Computed values

PBE run on nickel platinum fluoride NiPtF₆ (R3̄, no. 148) finished: elastic stiffness c44 = 47.14 GPa, largest single-site spin moment (m_max) = 1.606 μ_B
PBEsol run on NiZnInSb (P3m1), +1.5% biaxial strain in the (0001) plane finished: average volume per atom = 19.6 Å^3/atom
MS2 run on Pb₂GeGa₅ (P3m1, no. 156) (remark: doubtful: it includes the strain energy of another functional's geometry) finished: formation energy = 0.15 eV atom⁻¹
rSCAN run on intermetallic Co₂NiPt (I4/mmm, no. 139) finished: mean density of states in a window of roughly ±0.2 eV centred on E_F = 0.774 states/eV per atom, average v_F = 4.106 10⁵ m/s, spin polarization near E_F = -63.52 %, largest single-site spin moment (m_max) = 2.054 μ_B
PBE run on Sn₂CdSeTe₂ (P3m1, no. 156) finished: isotropic shear modulus μ (Hill approximation) = 16.29 GPa, Hill-averaged Young's modulus = 43.32 GPa, elastic stiffness c11 = 69.03 GPa, elastic stiffness c12 = 32.10 GPa, elastic stiffness c13 = 32.84 GPa, elastic stiffness c33 = 52.07 GPa
SevenNet-l3i5 (machine-learned potential) run on TiAl3O6 (R3) finished: bulk modulus B = 223 GPa
MACE-MPA-0 (machine-learned potential) run on In₂SSe₂ (P6̄m2, no. 187) (remark: without LO-TO splitting) finished: ω_max(Γ) = 333 cm⁻¹
LDA run on GeC₃O₈ (C2, no. 5) finished: directionally averaged hole effective mass (harmonic mean) = 2.018 mₑ
PBEsol run on magnesium cadmium zinc oxide MgCd₂Zn₃O₆ (R3, no. 146) (remark: doubtful: it includes the strain energy of another functional's geometry) finished: formation energy = -1.42 eV atom⁻¹
PBE run on sodium oxide NaO (P6̄2m, no. 189), (112̄0) plane strained biaxially by -2.4% finished: theoretical minimum direct band gap = 2.305 eV
PBE run on BeZn₅S₅Te (P3m1, no. 156) finished: mass density = 4.189 g/cm^3, average nearest-neighbor distance ⟨d_NN⟩ = 2.320 Å, unit-cell parameter a = 3.877 Å, c = 19.00 Å, average nearest-neighbor distance at the 4-coordinate Be site = 2.337 Å
PET-OMAD-S (machine-learned potential) run on MgZr₂N₃Cl (P4/mmm, no. 123) (remark: without LO-TO splitting) finished: ω_max(Γ) = 657 cm⁻¹
PBEsol run on magnesium zinc oxide MgZnO₂ (Pmc2₁, no. 26), +1.6% uniaxial deformation along [100], cell otherwise fixed finished: average nearest-neighbor distance ⟨d_NN⟩ = 1.979 Å, minimum first-shell distance around O = 1.975 Å, maximum distance from O to its first-shell neighbors = 1.997 Å
PET-MAD-S 1.6 (machine-learned potential) run on NbGa3 (I4/mmm) finished: average volume per atom = 15.7 Å^3/atom [experiment: volume 15.65 Å³/atom (293 K, diffraction)]
PBEsol run on magnesium zinc telluride Mg₃Zn₅Te₈ (Pm, no. 6) finished: directionally averaged hole effective mass (harmonic mean) = 0.302 mₑ
PBEsol run on Pt2CdZn (P4/mmm) finished: unit-cell parameter a = 2.902 Å, c = 7.245 Å, mass density = 15.46 g/cm^3, average nearest-neighbor distance ⟨d_NN⟩ = 2.682 Å [experiment: a = 2.9, c = 7.24 Å (Guinier powder diffraction)]
r2SCAN run on Ti3NiSi8 (Cmmm), on the lattice of Co3NiSi8 finished: mean density of states in a window of roughly ±0.4 eV centred on E_F = 0.433 states/eV per atom
PBEsol run on strontium titanium tantalum oxide Sr₂TiTaO₆ (P4/mmm, no. 123), +3% [110]/[001] shear strain finished: mean density of states in a window of roughly ±0.2 eV centred on E_F = 0.200 states/eV per atom, E(ε) − E(0) = 2.927 meV per atom, shear stress component = 2.523 GPa
vdW-DF-C09 run on InScAsI (P-6m2), at 1 GPa finished: average volume per atom = 29.5 Å^3/atom
rev-vdW-DF2 run on Zn2AgAl (F-43m) finished: theoretical electronic band gap = 0.00 eV
PBEsol run on yttrium indium gallium oxide Y₂InGaO₆ (P6̄m2, no. 187), (0001) plane strained biaxially by +2% finished: average volume per atom = 13.4 Å^3/atom
PBE run on YScAlN3 (P3m1) finished: theoretical minimum direct band gap = 1.545 eV
PBE+D3(BJ) run on VHf₂S₃Se₃ (P3m1, no. 156) finished: average volume per atom = 21.4 Å^3/atom
LDA (VWN) run on CsCl-type LiAg (Pm-3m) finished: mean density of states in a window of roughly ±0.2 eV centred on E_F = 0.293 states/eV per atom